First-principles data

[HSE06] Ag2P3 (C2/m): calculated band gap = 1.02 eV
[r²SCAN] niobium nitride Nb54N (No. 123), without spin polarization: density = 8.52 g/cm³, cohesive energy = 6.45 eV/atom, states at Fermi level = 1.344 per eV per atom
[r2SCAN+rVV10, against HSE06's band edges] ordered ZnTe0.8Se0.2 (No. 156), Ag dopant on a Zn site (Ag_{Zn}): peak of the defect's emission = 0.60 eV, defect's classical barrier to capture = 0.39 eV
[r²SCAN] Ca5Al9 (R-3m): shear modulus = 37 GPa, Young's modulus = 90 GPa
[r²SCAN] Cu1 Ge1 Si2 Sr2 (110) surface (No. 69): surface energy = 0.98 J/m²
[HSE06] calcite-type ScBO3 (R-3c): calculated least direct gap = 6.34 eV
[the study of adsorption in HSE06+D4 (starting from r2SCAN's structures)] intermetallic Mg3Au (10-10) surface (No. 165): adsorption energy of H by HSE06+D4 = -0.40 eV, adsorption energy of CO by HSE06+D4 = -0.37 eV, adsorption energy of H less that of CO by HSE06+D4 = -0.02 eV
[r²SCAN] scrutinyite (PbO2), interstitial Se (Se_{i}): volume that one added Se atom takes up = 51.8 Å³, change of the cell's net moment with one Se atom added = 0.00 μB
[HSE06] strontium zinc tin oxide Sr15ZnSn16O48 (No. 121): net magnetic moment = 0.00 μB per atom
[HSE06] X2-Y2SiO5 (C2/c): formation energy = -3.52 eV per atom [expt.: formation enthalpy = -2868 kJ/mol (high-temperature drop solution calorimetry)]
[r2SCAN+rVV10] chalcopyrite LiInSe2 (I-42d), (101) surface: surface energy = 0.58 J/m²
[r²SCAN] InAsTe3 (R3m): calculated band gap = 0.78 eV
[r²SCAN] perovskite NdMnO3 (remark: 4f moments left out): net magnetic moment = 0.80 μB per atom
[r2SCAN+rVV10] Sb3 Se6 Sm1 (100) surface (No. 11): surface energy = 0.27 J/m²
[HSE06] Ba3 O6 Se1 (No. 148): calculated band gap = 4.67 eV
[r²SCAN] tantalum sulfide TaS4 (No. 124), (100) surface: surface energy = 0.09 J/m²